DFT results

Calculations on a Hf atom occupying an Y lattice site (site 3 of 3) in ScY3O6 (space group R3) (1-in-9 replacement) with HSE yield a computed widest DOS gap near the Fermi level EF of 5.454 eV, a computed gap between the highest occupied and lowest unoccupied levels of 0.311 eV, a total magnetization of the cell of 1 Bohr magnetons and a maximum local spin moment of 0.224 Bohr magnetons.

Calculations on a neutral S vacancy (site 2 of 8) in TaWMo2S8 (space group P3m1) (36-atom cell) with rev-vdW-DF2 yield a density of states N(E) averaged over approximately EF ± 0.4 eV of 0.223 states/eV per atom.

With GGA-PBEsol, we obtain for a (11-20) film of ScB2 (scandium diboride) (about 11 Å thick, with aluminum in place of the outermost scandium) a vacuum work function of 5.2 eV.

With GGA-PBEsol, we obtain for neutral Cu in an interstitial position in MoSi3C4 (space group P3m1) (32-atom host supercell, chemical potentials taken from the elemental phases) a formation energy E_f of 2.4 eV.

When Ru (P63/mmc) is measured, the volume is 13.57 Å³/atom (diffraction). With EAM (force field), we obtain for fcc ruthenium a mean atomic volume of 14 Å³ per atom.

Calculations on the (10-10) surface of ScOs2 (space group P63/mmc) (13.4 Å film) with PET-OMat-S (machine-learned potential) yield a surface energy γ of 2.3 J/m².

With r²SCAN+rVV10, we obtain for ordered Sn0.375Ge0.625S0.5Se0.5 (space group Pm) an a-axis length of 8.984 angstrom, a length of lattice vector b of 3.832 angstrom, a lattice parameter c of 11.01 angstrom, a density of 5.096 g cm⁻³, an average nearest-neighbour interatomic distance of 2.502 angstrom and a cell angle beta (conventional cell) of 90.28 deg.

When V2O5 (Pmmn) is measured, the electron affinity is 6.46 eV. Calculations on orthorhombic vanadium(V) oxide(010) surface (space group Pmmn) (t_film = 17.3 Å) with GGA-PBEsol yield a conduction band minimum below the vacuum level of 5.7 eV.

Calculations on an Y atom occupying a Sr lattice site in Al4Sr (space group I4/mmm) (1-in-5 replacement) with PET-OMat-S (machine-learned potential) yield a substitution energy of 0.1 eV.

With GGA-PBEsol, we obtain for the (100) surface of PbGeSSe (space group Pmn21) (6.1 Å film) a conduction band minimum below the vacuum level of 4.1 eV.

Calculations on neutral antisite Ru on the Al sublattice in Al4CuRu (space group P4/mmm) (24-atom host supercell, chemical potentials taken from the elemental phases) with PET-MAD-S 1.6 (machine-learned potential) yield a formation energy E_f of 1.0 eV.

Calculations on a neutral missing Hf atom (site 1 of 2) in ZrHf2CN2 (space group Imm2) (calculated in a cell of 30 atoms) with AM05 yield a density of states N(E) averaged over approximately EF ± 0.4 eV of 0.214 states/eV per atom.

Calculations on Cu3Pd2 (space group R-3m) with GGA-PBE yield a mean atomic volume of 13 Å³ per atom.

Calculations on L12 Pt3V(111) surface (t_film = 9.1 Å) with r²SCAN (remark: doubtful) yield a vacuum work function of 5.1 eV.

With GGA-PBEsol, we obtain for the (001) facet of FeTaO4 (iron(III) tantalate) (space group P2_1/c) (t_film = 5.1 Å) (remark: not the ground state) a conduction band minimum below the vacuum level of 5.8 eV.

Calculations on Hf2Nb4B3C2 (space group C2) with LDA (remark: doubtful: it includes the strain energy of another functional's geometry) yield a mixing energy relative to Hf2Nb4C5 and Hf2Nb4B5 in the C2 structure of -6.768 meV/atom.